Calculated properties

According to DFT-PBEsol, HfNb$_2$Ni$_6$Ga$_3$ (Immm, no. 71) (remark: doubtful: the cell and its end members may not have kept one structure) has an energy of mixing from NbNi2Ga and HfNi2Ga in the Fm-3m structure of -5.513 meV/atom.

At the r²SCAN+SOC level, In$_2$B$_4$As$_3$Bi$_3$ (P3m1, no. 156) (on the lattice of In2B4As3Sb3) shows a density of states within about 0.4 eV of the Fermi level of 0.060 states/eV per atom.

According to r²SCAN+rVV10, Al$_2$NP (R3m, no. 160) (-2.4% biaxial strain in the (0001) plane) has an energy relative to the unstrained cell of 14.83 meV/atom and a mean in-plane stress, positive in tension of -6.372 GPa.

At the DFT-r2SCAN level, VWB$_4$ (Immm, no. 71) shows an elastic Debye temperature of 756.9 K.

At the PET-MAD-S 1.6 (machine-learned potential) level, Zr$_2$TiN (Immm, no. 71) shows a lowest optical phonon at the zone centre (negative if imaginary) of 156.4 cm⁻¹.

According to rSCAN, Sn2SiC (P3m1) has a density of states within about 0.2 eV of the Fermi level of 0.136 states/eV per atom.

At the PET-OMat-S (machine-learned potential) level, SnGe3Si2N8 (R3m) shows an elastic constant C44 of 130.1 GPa, a Poisson's ratio (Hill average) of 0.220, a Vickers hardness (empirical estimate) of 23.28 GPa, a longitudinal speed of sound in a polycrystal of 8.551 km/s, a transverse speed of sound in a polycrystal of 5.122 km/s and an elastic Debye temperature of 778.2 K.

At the DFT-HSE06 level, Ag2B (Immm) shows a formation energy of 0.9 eV per atom.

According to PET-OMat-S (machine-learned potential), PtAl4Si (R-3m) has a formation energy of -0.5 eV per atom.

According to AK13, Sr$_2$Au$_2$MgO$_2$Se$_2$ (I4/mmm, no. 139) has an electron effective mass of 0.31 electron masses.

At the DFT-HSE06 level, Cu2HgSnS2TeSe (Cm) shows a volume of 25 Å³ per atom.

According to HISS, Zr$_5$GeTa$_2$C$_2$ (I4/mmm, no. 139) has a volume of 18 Å³ per atom.

According to DFT-PBEsol, ordered SnS$_{0.5}$Te$_{0.5}$ (Cm, no. 8) has a density of 6.073 g/cm³, a mean distance to the nearest neighbour of 2.912 Å, a lattice constant a of 7.390 Å, a lattice constant b of 4.264 Å, a lattice constant c of 7.317 Å and a β of the conventional cell of 109.7 °.

According to DFT-PBEsol, cubic SnTe (-2.25% uniaxial strain along [001], other dimensions held) has a mean distance to the nearest neighbour of 3.072 Å, a shortest distance from Te to its first shell of neighbours of 3.072 Å and a longest distance from Te to its first shell of neighbours of 3.142 Å.

At the optB86b-vdW level, YScNb$_2$Ge$_2$ (P4mm, no. 99) shows a density of states within about 0.2 eV of the Fermi level of 1.055 states/eV per atom.

According to DFT-HSE06, BaPbMgO2Br2 (Cm) has a calculated band gap of 3.8 eV.

At the DFT (LDA) level, Ag$_2$S (P2$_1$2$_1$2$_1$, no. 19) shows a calculated band gap of 0.0 eV. Measurements on Ag2S (low-temperature monoclinic, P21/c) find a band gap of 1.0 eV (298 K).

At the DFT-r2SCAN level, wolframite-type MgMoO$_4$ shows a volume of 11 Å³ per atom. As measured, MgMoO4 (C2/m) has a volume of 13.23 Å³/atom (293 K, diffraction).

According to PET-OMAD-S (machine-learned potential), BaTiV$_2$O$_8$ (P$\bar{3}$m1, no. 164) has a lowest optical phonon at the zone centre (negative if imaginary) of 24.31 cm⁻¹.

At the MACE-MPA-0 (machine-learned potential) level, MoNi (Pmma, no. 51) (on the lattice of MoPt) (remark: without LO-TO splitting) shows a highest zone-center phonon of 141 cm⁻¹.

At the DFT-r2SCAN level, titanite-type CaGe$_2$O$_5$ (C2/c, no. 15) (-1% biaxial strain in the (001) plane) shows a static dielectric constant of 11. As measured, unstrained CaGe2O5 (phase not stated) has a static permittivity of 10.9 (ceramic, at 10 GHz).

At the DFT-PBEsol level, MgAl2O4 (Imma) shows a calculated band gap of 4.6 eV.

According to DFT-r2SCAN, ordered Cd$_{0.75}$Zn$_{0.25}$Se$_{0.75}$Te$_{0.25}$ (Cm, no. 8) has a calculated smallest direct gap of 0.913 eV.

At the OFR2 level, Ag$_2$CuVTe$_4$ (P$\bar{4}$2m, no. 111) shows a formation energy of -0.2 eV per atom.